First-principles data

Q: What does DFT (PBEsol) give for ScInGa2O6 (scandium indium gallium oxide) (R3) (remark: without LO-TO splitting)?
A: The highest phonon wavenumber at q = 0 (without LO–TO splitting) is 633 cm⁻¹.

Q: What does PET-MAD-S 1.6 (machine-learned potential) give for HfTiW2Mo2 (Imm2) (remark: without LO-TO splitting)?
A: The highest phonon wavenumber at q = 0 (without LO–TO splitting) is 327 cm⁻¹.

Q: What does rigid-ion Morse (force field) give for ZrTiO4 (zirconium titanium oxide) (I-4m2) (uniaxially strained by -1.5% along [001]) (remark: without LO-TO splitting)?
A: The highest phonon wavenumber at q = 0 (without LO–TO splitting) is 936 cm⁻¹.
When unstrained ZrTiO4 (alloy, Pbcn) is measured, the highest zone-centre phonon is 799 cm⁻¹ (Raman spectroscopy).

Q: What does DFT (PBEsol) give for ZnSnN2 (zinc tin nitride) (R3m) (remark: without LO-TO splitting)?
A: The highest phonon wavenumber at q = 0 (without LO–TO splitting) is 622 cm⁻¹.

Task: estimate the PET-OMAD-S+D3(BJ) (machine-learned potential) result for CuAu-ordered InGaSb2 (P-4m2) ((001)-plane biaxial strain: +1%) (remark: without LO-TO splitting).
Answer: highest phonon wavenumber at q = 0 (without LO–TO splitting) 208 cm⁻¹

Task: estimate the SevenNet-0 (machine-learned potential) result for Ca2PbH6 (calcium lead hydride) (P-3m1) (remark: without LO-TO splitting).
Answer: highest phonon wavenumber at q = 0 (without LO–TO splitting) 979 cm⁻¹

Task: estimate the PBE+D3(BJ) result for trigonal Te (P3_121) ((11-20)-plane biaxial strain: +0.75%) (remark: without LO-TO splitting).
Answer: highest phonon wavenumber at q = 0 (without LO–TO splitting) 126 cm⁻¹
As measured, unstrained Te (crystalline tellurium, P3121) has a highest zone-centre phonon of 142 cm⁻¹ (Raman scattering).

Task: estimate the MACE-MPA-0 (machine-learned potential) result for ZrWN2 (zirconium tungsten nitride) (P-3m1) (remark: without LO-TO splitting).
Answer: highest phonon wavenumber at q = 0 (without LO–TO splitting) 450 cm⁻¹

Q: What does DFT (PBEsol) give for lonsdaleite Ge (uniaxially strained by +2.4% along [11-20]) (remark: without LO-TO splitting)?
A: The highest phonon wavenumber at q = 0 (without LO–TO splitting) is 283 cm⁻¹.
As measured, unstrained Ge (4-layer polytype, P63/mmc) has a highest zone-centre phonon of 299 cm⁻¹ (powder, Raman).

Task: estimate the bond-order (force field) result for Cd2SeTe (P3m1) (at 4 GPa) (remark: without LO-TO splitting).
Answer: highest phonon wavenumber at q = 0 (without LO–TO splitting) 241 cm⁻¹

Q: What does PET-OMat-S (machine-learned potential) give for fluorite-type PtSn2 (remark: without LO-TO splitting)?
A: The highest phonon wavenumber at q = 0 (without LO–TO splitting) is 129 cm⁻¹.

Q: What does r2SCAN meta-GGA give for Cd3Se2Te (Cmc21) (-2.4% uniaxial strain along [100]) (remark: without LO-TO splitting)?
A: The highest phonon wavenumber at q = 0 (without LO–TO splitting) is 186 cm⁻¹.

Task: estimate the DFT (PBEsol) result for Nb2CN (P-3m1) (ε_biax = +2% in the (0001) plane, all other strains zero) (remark: without LO-TO splitting).
Answer: highest phonon wavenumber at q = 0 (without LO–TO splitting) 696 cm⁻¹

Q: What does DFT (PBE) give for Zn2STe (P-4m2) (remark: without LO-TO splitting)?
A: The highest phonon wavenumber at q = 0 (without LO–TO splitting) is 248 cm⁻¹.

Task: estimate the DFT-LDA result for RuSi2 (ruthenium silicide) (Fm-3m) (at the lattice parameters of NiSi2) (remark: without LO-TO splitting).
Answer: highest phonon wavenumber at q = 0 (without LO–TO splitting) 373 cm⁻¹

Task: estimate the EAM (force field) result for FeCu (R-3m) (remark: without LO-TO splitting).
Answer: highest phonon wavenumber at q = 0 (without LO–TO splitting) 267 cm⁻¹

Q: What does PET-OMAD-S (machine-learned potential) give for a sheet of SnSSe (on the lattice of WSSe) (remark: without LO-TO splitting)?
A: The highest phonon wavenumber at q = 0 (without LO–TO splitting) is 345 cm⁻¹.

Q: What does r2SCAN meta-GGA give for MoSn2 intermetallic (P6_222) ((0001)-plane biaxial strain: +1.6%) (remark: without LO-TO splitting)?
A: The highest phonon wavenumber at q = 0 (without LO–TO splitting) is 209 cm⁻¹.

Task: estimate the r2SCAN meta-GGA result for Al2PAs (P3m1) ((0001)-plane biaxial strain: +2%) (remark: without LO-TO splitting).
Answer: highest phonon wavenumber at q = 0 (without LO–TO splitting) 462 cm⁻¹

Q: What does PET-OMat-S (machine-learned potential) give for In (I41/amd) (remark: without LO-TO splitting)?
A: The highest phonon wavenumber at q = 0 (without LO–TO splitting) is 105 cm⁻¹.

Task: estimate the DFT (PBEsol) result for SnSiO4 (Cmmm) ((001)-plane biaxial strain: -1.5%) (remark: without LO-TO splitting).
Answer: highest phonon wavenumber at q = 0 (without LO–TO splitting) 858 cm⁻¹

Task: estimate the DFT (PBEsol) result for NiHg4 intermetallic (Im-3m) (at 3 GPa) (remark: without LO-TO splitting).
Answer: highest phonon wavenumber at q = 0 (without LO–TO splitting) 240 cm⁻¹

Task: estimate the DFT-LDA result for BaSrNb2O6 (barium strontium niobium oxide) (R-3m) (at the lattice parameters of BaSrTi2O6) (remark: without LO-TO splitting).
Answer: highest phonon wavenumber at q = 0 (without LO–TO splitting) 900 cm⁻¹

Task: estimate the DFT (PBEsol) result for wurtzite ZnS (P6_3mc) ((0001)-plane biaxial strain: -0.8%) (remark: without LO-TO splitting).
Answer: highest phonon wavenumber at q = 0 (without LO–TO splitting) 340 cm⁻¹
In experiments on unstrained ZnS (F-43m), the highest zone-centre phonon is 276.9 cm⁻¹ (inelastic neutron scattering at room temperature).